Simulation summary

compound, symmetry, case, functional, remark, result, expt.
InGaO3, R-3, "(0001) surface, 19.1 Å film", PBE+D3(BJ), -, electron affinity 4.7 eV, -
Mg3NH3, Pm-3m, "neutral V(H), 56-atom cell", DFT (PBE), "doubtful: a missing or small moment may come from starting with too little spin, or none", net spin moment of the cell 0.000 μB; largest spin moment on one atom 0.000 μB, -
LiHg3, P63/mmc, "Mg substituting for Li, under +1.2% of biaxial strain in the (0001) plane, 16.7% Mg", PBE+rVV10L, -, density of states within about 0.4 eV of the Fermi level 0.283 states/eV per atom, -
KYC4, C2/m, -, DFT-LDA, doubtful: it includes the strain energy of another functional's geometry, formation energy 0.3 eV/atom, -
GeBi2Sb2Te7, P-3m1, "neutral Sb(Bi), 36-atom cell", HSE06@PBE, -, calculated widest gap near the Fermi level 0.427 eV; calculated gap between filled and empty levels 0.427 eV, -
Sb2S3, C2/m, "neutral V(Sb) (5-fold site), 30-atom cell, Sb-rich", PBE+D3(BJ), -, formation energy 1.8 eV, -
Sr2ZnN2, I4/mmm, "Bi(Sr), 1 in 10", MACE-MPA-0 (machine-learned potential), -, substitution energy 2.5 eV, -
2H-WSe2, P6_3/mmc, "P(Se), 1 in 16", rVV10, -, lattice constant a 3.357 Å; lattice constant c 13.02 Å; mean distance from the doped site to its 3 nearest neighbours 2.432 Å; change in volume per atom -0.993 %, -
Hf6O, P-31c, -, DFT (r2SCAN), -, lattice constant a 5.550 Å; lattice constant c 10.19 Å, -
Pb6SiO8, P6_3mc, -, optB88-vdW, -, calculated widest gap near the Fermi level 2.410 eV; calculated gap between filled and empty levels 2.410 eV, -
GeSi2C2Sn, Cm, "(010) surface, 6.9 Å film", DFT (r2SCAN), doubtful: it includes the strain energy of another functional's geometry, surface energy 1.3 J/m2, -
SnPbSTe, Cm, "(010) surface, 4.4 Å film", DFT (PBE), -, surface energy 0.1 J/m2, -
CdBiO2Br, P2_1/m, "neutral Cd(i), 30-atom cell", DFT (PBEsol), -, largest shift of a host atom 0.622 Å, -
Lu2O3, R-3c, -, DFT (PBEsol), -, mean electronic relative permittivity 4.349; long-wavelength refractive index (mean over directions) 2.085; birefringence (extraordinary less ordinary index) -0.065, "Lu2O3 (Ia-3): electronic permittivity = 4, refractive index = 1.91 (polycrystal, at 1060 nm, prism method)"
tetragonal LaVO4, I41/amd, "(110) surface, 10.5 Å film", DFT (r2SCAN), -, ionization energy 7.4 eV, -
CuPt-ordered GaP0.5As0.5, -, "(11-20) surface, 5.8 Å film", HSE06@PBE, -, calculated smallest direct gap 1.103 eV, "GaP0.5As0.5 (alloy, F-43m): smallest direct gap = 2.04 eV (polycrystal, 1e+17 carriers per cm³, 300 K, electroreflectance)"
SnPtS4, C2/m, "isolated sheet, 1 layer", DFT (PBEsol), -, electron affinity 5.0 eV, -
Mg2ZnSi3N6, Cm, "(010) surface, 13.8 Å film", DFT (PBE), -, ionization energy 4.5 eV, -
Ti3NbCo8, P-4m2, "neutral Ti vacancy (next to 12 Co and 4 Ti), 24-atom cell", rev-vdW-DF2, -, density of states within about 0.4 eV of the Fermi level 1.401 states/eV per atom, -
InGaAl2N4, P3m1, "(11-20) surface, 4.8 Å film", DFT (PBE), doubtful: it includes the strain energy of another functional's geometry, surface energy 1.7 J/m2, -
In2GaAs3, I-4m2, "(100) surface, 8.4 Å film", DFT-LDA, -, electron affinity 4.3 eV, -
Cd2Zn2Te3Se, R3m, -, PW91, -, mean electron effective mass 0.08 m_e, -
delafossite CuInO2, R-3m, "(11-20) surface, 8.3 Å film", r2SCANh, -, calculated smallest direct gap 1.181 eV, -
Co, -, "(111) film, about 8 Å thick, with Rh for the outermost Co", MS2, -, density of states within about 0.2 eV of the Fermi level 0.897 states/eV per atom; spin polarisation near the Fermi level -48.87 %; largest spin moment on one atom 2.005 μB, -